{"formula": "trigonal PbSnIn7", "sg": "P312", "xc": "PBEsol+SOC", "remark": "doubtful: it includes the strain energy of another functional's geometry", "formation energy [eV per atom]": 0.0}
{"formula": "tetragonal Al5Rh4Ni", "sg": "P4/m", "xc": "mBEEF", "remark": "doubtful: it includes the strain energy of another functional's geometry", "formation energy [eV per atom]": -1.2}
{"formula": "tetragonal AlZn2Rh", "sg": "I-4m2", "xc": "TM", "formation energy [eV per atom]": -0.5}
{"formula": "monoclinic NiIrCo3", "sg": "Cm", "xc": "HSE", "formation energy [eV per atom]": -0.1}
{"formula": "tetragonal IrLiRb2Cl6", "sg": "I4/m", "xc": "GGA-PBEsol", "formation energy [eV per atom]": -1.4}
{"formula": "orthorhombic ordered Ta2.5Nb0.5CN2", "sg": "Amm2", "xc": "r²SCAN+SOC", "remark": "doubtful: it includes the strain energy of another functional's geometry", "formation energy [eV per atom]": -1.0}
{"formula": "CdAl4Sb4S", "sg": "R3m", "xc": "PET-OMat-S (machine-learned potential)", "formation energy [eV per atom]": -0.3}
{"formula": "hexagonal Al3Sc4", "sg": "P6/mmm", "xc": "TM", "formation energy [eV per atom]": -0.3}
{"formula": "tetragonal ordered Sr2LaAl0.5In0.5O", "sg": "I4/mmm", "xc": "HSE", "formation energy [eV per atom]": -1.3}
{"formula": "tetragonal GaZr2", "sg": "I4/mcm", "lab value": "formation enthalpy -160 kJ/mol (give or take 0.022, by direct synthesis calorimetry)", "xc": "TM", "formation energy [eV per atom]": -0.6}
{"formula": "monoclinic Mo2ZrSe8", "sg": "C2/m", "xc": "rVV10", "formation energy [eV per atom]": -0.3}
{"formula": "AgCuGa2", "sg": "I-4m2", "xc": "DFT-LDA", "formation energy [eV per atom]": 0.0}
{"formula": "YAg4Zn2", "sg": "I4/mmm", "xc": "r²SCAN", "formation energy [eV per atom]": -0.2}
{"formula": "orthorhombic ordered Mg0.2Hg0.8S0.2Te0.8", "sg": "Imm2", "xc": "SOGGA", "formation energy [eV per atom]": -0.3}
{"formula": "orthorhombic Zn2Cd2CaTe5", "sg": "Imm2", "xc": "GGA-PBEsol", "formation energy [eV per atom]": -0.5}
{"formula": "Ni3S", "sg": "Cmcm", "xc": "MACE-MPA-0 (machine-learned potential)", "remark": "doubtful: it relaxed to a cell whose proportions differ from the given one's by over 8%", "formation energy [eV per atom]": -0.1}
{"formula": "tetragonal PdTi2ZrO", "sg": "I4/mcm", "xc": "r²SCAN", "formation energy [eV per atom]": -1.5}
{"formula": "cubic Ca6GeO8", "sg": "Fm-3m", "xc": "r²SCAN", "formation energy [eV per atom]": -3.0}
{"formula": "tetragonal Pt3Si", "sg": "I4/mcm", "lab value": "Pt3Si (phase not stated): formation enthalpy -211 kJ/mol (298 K)", "xc": "optPBE-vdW", "formation energy [eV per atom]": -0.4}
{"formula": "MgCdZnSe2S", "sg": "C2", "xc": "PET-OMAD-S (machine-learned potential)", "formation energy [eV per atom]": -0.8}
{"formula": "orthorhombic Ca4NSbTe", "sg": "Cmcm", "xc": "GGA-PBEsol", "formation energy [eV per atom]": -1.3}
{"formula": "orthorhombic Cs2H4AsP", "sg": "Imm2", "xc": "DFT-LDA", "remark": "doubtful: it includes the strain energy of another functional's geometry", "formation energy [eV per atom]": -0.3}
{"formula": "trigonal TiSi4C5", "sg": "P3m1", "xc": "GGA-PBEsol", "formation energy [eV per atom]": -0.2}
{"formula": "tetragonal ordered GaP0.8As0.2", "sg": "I-4m2", "xc": "GGA-PBEsol", "formation energy [eV per atom]": -0.4}
{"formula": "trigonal GaBP2", "sg": "P3m1", "xc": "DFT-LDA", "formation energy [eV per atom]": -0.2}
{"formula": "cubic IrSr2", "sg": "Fm-3m", "xc": "HSE", "remark": "doubtful: it includes the strain energy of another functional's geometry", "formation energy [eV per atom]": 0.0}
{"formula": "cubic Hf3MgAs4", "sg": "Pm-3m", "xc": "SCAN", "formation energy [eV per atom]": -0.9}
{"formula": "Sn2TeMoS8", "sg": "P3m1", "xc": "WC", "remark": "doubtful: it includes the strain energy of another functional's geometry", "formation energy [eV per atom]": -0.2}
{"formula": "YMgB4", "sg": "P6/mmm", "case": "1 + 1 superlattice", "xc": "RPA@r²SCAN", "formation energy [eV per atom]": -0.4}
{"formula": "TiCu3In4", "sg": "P4/mmm", "xc": "GGA-PBEsol", "formation energy [eV per atom]": 0.0}
{"formula": "tetragonal ordered CaCd0.5Zn0.5O2", "sg": "I-42m", "xc": "RPA@r²SCAN", "remark": "doubtful: it includes the strain energy of another functional's geometry", "formation energy [eV per atom]": -2.2}
{"formula": "cubic Cu4AgZr", "sg": "F-43m", "xc": "OFR2", "formation energy [eV per atom]": -0.2}